Compound	Symmetry	System	Functional	Result	lab value
V2AlO4	Imma	-	r²SCAN	lattice constant a 5.769 Å; lattice constant b 5.773 Å; lattice constant c 8.641 Å	-
LiCaSb	P4/nmm	Sn at the Sb position (Sn_Sb), +1% biaxial strain in the (001) plane (indexed on the ordered cell), 1 in 8	GGA-PBEsol	lattice constant a 4.525 Å; lattice constant c 7.247 Å; mean distance from the doped site to its 9 nearest neighbours 3.060 Å; change in volume per atom 0.617 %	-
cotunnite (PbCl₂)	-	-	GGA-PBEsol	lattice constant a 7.539 Å; lattice constant b 4.485 Å; lattice constant c 9.066 Å; density 6.025 g/cm³; mean distance to the nearest neighbour 2.849 Å; shortest distance between two atoms 2.831 Å	a = 7.608, b = 4.525, c = 9.03 Å (on the paper's own axes), density 5.85 g/cm³ (specific gravity)
Na₂CaOF₂	P4/mmm	Ag at the Ca position (Ag_Ca), +1% biaxial strain in the (001) plane (indexed on the ordered cell), 1 in 4	GGA-PBEsol	lattice constant a 4.693 Å; lattice constant c 4.454 Å; mean distance from the doped site to its 6 nearest neighbours 2.335 Å; change in volume per atom -1.870 %	-
Si3CGe2	I-4m2	Al substituting for Si (next to 4 Ge), 6.67% Al	GGA-PBEsol	lattice constant a 3.604 Å; lattice constant c 15.89 Å; mean distance from the doped site to its 4 nearest neighbours 2.373 Å; change in volume per atom 0.528 %	-
Hf₂TiN₃	P3̄m1	-	GGA-PBE	lattice constant a 3.159 Å; lattice constant c 7.655 Å; density 11.21 g/cm³; mean distance to the nearest neighbour 2.214 Å; shortest distance between two atoms 2.192 Å	-
ScVAs₂Br₂	Pm	-	PBE+D3(BJ)	lattice constant a 6.099 Å; lattice constant b 3.552 Å; lattice constant c 6.312 Å; density 4.926 g/cm³; mean distance to the nearest neighbour 2.507 Å; β of the conventional cell 90.58 °	-
InGa₅P₆	P3m1	Zn at the Ga position (Zn_Ga) (site 1 of 5), doped with 6.67% zinc	GGA-PBE	lattice constant a 3.921 Å; lattice constant c 19.54 Å; mean distance from the doped site to its 4 nearest neighbours 2.391 Å; change in volume per atom -0.281 %	-
cubic perovskite KMnF₃	Pm3̄m	Al at the Mn position (Al_Mn), 1 out of 8	GGA-PBEsol	lattice constant a 4.154 Å; mean distance from the doped site to its 6 nearest neighbours 1.838 Å; change in volume per atom -0.745 %	-
ordered Hf₀.₆Zr₀.₄N	C2/m	-	GGA-PBE	lattice constant a 5.587 Å; lattice constant b 3.227 Å; lattice constant c 13.35 Å	-
RbMgH₃	Pm3̄m	-	GGA-PBEsol	lattice constant a 4.066 Å; density 2.786 g/cm³; mean distance to the nearest neighbour 2.202 Å; mean distance from Mg to its 6 nearest neighbours 2.033 Å	-
TiSiC₂	P3m1	-	GGA-PBE	lattice constant a 3.211 Å; lattice constant c 10.59 Å; density 3.510 g/cm³; mean distance to the nearest neighbour 1.941 Å; shortest distance between two atoms 1.873 Å	-
ordered KO₃Br₀.₅Cl₀.₅	R3m	I at the Cl position (I_Cl), 1 out of 4	r²SCAN	lattice constant a 5.926 Å; lattice constant c 16.68 Å; mean distance from the doped site to its 3 nearest neighbours 1.813 Å; change in volume per atom 1.602 %	-
BiSbTe₃	R3m	-	PBE+D3(BJ)	lattice constant a 4.329 Å; lattice constant c 30.01 Å	-
Hf₃P₂	Pnma	Nb at the Hf position (Nb_Hf) (site 1 of 3), 1 out of 24	GGA-PBEsol	lattice constant a 10.06 Å; lattice constant b 3.560 Å; lattice constant c 9.715 Å; mean distance from the doped site to its 4 nearest neighbours 2.640 Å; change in volume per atom -0.491 %	-
ZrSSe	P6̄m2	Cl at the Se position (Cl_Se), 1 out of 8	PBE+D3(BJ)	lattice constant a 3.584 Å; lattice constant c 12.28 Å; mean distance from the doped site to its 3 nearest neighbours 2.679 Å; change in volume per atom -0.591 %	-
RuO₂	P4₂/mnm	P at the O position (P_O), 1 out of 16	r²SCAN	lattice constant a 4.570 Å; lattice constant c 3.129 Å; mean distance from the doped site to its 3 nearest neighbours 2.140 Å; change in volume per atom 4.427 %	-
In₃TeSeS	Cm	-	PBE+D3(BJ)	lattice constant a 20.45 Å; lattice constant b 4.080 Å; lattice constant c 9.865 Å; density 5.258 g/cm³; mean distance to the nearest neighbour 2.645 Å; β of the conventional cell 116.5 °	-
sinoite (Si₂N₂O)	-	Sb at the Si position (Sb_Si), 1 out of 12	GGA-PBE	lattice constant a 9.137 Å; lattice constant b 5.578 Å; lattice constant c 4.944 Å; mean distance from the doped site to its 4 nearest neighbours 2.057 Å; change in volume per atom 3.388 %	-
HgZn₅S₃Se₃	P3m1	Al at the Zn position (Al_Zn) (site 1 of 5), 1 out of 15	GGA-PBEsol	lattice constant a 3.954 Å; lattice constant c 19.58 Å; mean distance from the doped site to its 4 nearest neighbours 2.420 Å; change in volume per atom 1.279 %	-
CuAu-ordered Ga₀.₅Al₀.₅N	-	Si at the N position (Si_N), doped with 12.5% silicon	GGA-PBE	lattice constant a 3.282 Å; lattice constant c 4.637 Å; mean distance from the doped site to its 4 nearest neighbours 2.223 Å; change in volume per atom 11.52 %	-
Fe2RhCo	Fm-3m	-	GGA-PBEsol	lattice constant a 5.799 Å; density 9.318 g/cm³; mean distance to the nearest neighbour 2.511 Å; shortest distance between two atoms 2.511 Å	-
SnGe	C2/m	Si substituting for Ge, under +4.5% of biaxial strain in the (010) plane, 10% Si	GGA-PBEsol	lattice constant a 6.406 Å; lattice constant b 5.104 Å; lattice constant c 6.282 Å; mean distance from the doped site to its 8 nearest neighbours 2.900 Å; change in volume per atom -1.388 %	-
A15 Nb₃Pb	Pm3̄n	-	GGA-PBE	lattice constant a 5.368 Å	a = 5.27 Å (diffraction)
Cd6MgSeTe6	Cm	In substituting for Cd (site 4 of 6), 16.7% In	GGA-PBE	lattice constant a 20.05 Å; lattice constant b 4.774 Å; lattice constant c 11.30 Å; mean distance from the doped site to its 4 nearest neighbours 2.872 Å; change in volume per atom 2.473 %	-
Pb₃S₂Se	P3̄m1	As at the Se position (As_Se), 1 out of 4	LDA	lattice constant a 4.152 Å; mean distance from the doped site to its 6 nearest neighbours 2.935 Å	-
ordered Mo₀.₅W₀.₅Se₂	P3̄m1	Sb at the Se position (Sb_Se) (site 2 of 4), 1 out of 24	PBE+D3(BJ)	lattice constant a 3.287 Å; mean distance from the doped site to its 3 nearest neighbours 2.744 Å; change in volume per atom 0.534 %	-
In₂AlPAs₂	Imm2	-	r²SCAN	lattice constant a 4.150 Å; lattice constant b 12.52 Å; lattice constant c 5.888 Å; density 4.751 g/cm³; mean distance to the nearest neighbour 2.480 Å; shortest distance between two atoms 2.424 Å	-
ordered Mg₀.₅Zn₀.₅Se	R3m	-	GGA-PBE	lattice constant a 4.146 Å; lattice constant c 20.37 Å	-
Bi₂InSbTe₆	Cm	-	PBE+D3(BJ)	lattice constant a 7.494 Å; lattice constant b 4.326 Å; lattice constant c 19.99 Å	-
ordered GaAs₀.₈Sb₀.₂	R3m	-	GGA-PBEsol	lattice constant a 4.070 Å; lattice constant c 49.87 Å; density 5.362 g/cm³; mean distance to the nearest neighbour 2.466 Å; shortest distance between two atoms 2.441 Å	-
TiMoSi₂	P2₁/m	-	LDA	lattice constant a 4.807 Å; lattice constant b 3.958 Å; lattice constant c 5.872 Å; density 5.947 g/cm³; mean distance to the nearest neighbour 2.492 Å; β of the conventional cell 91.24 °	-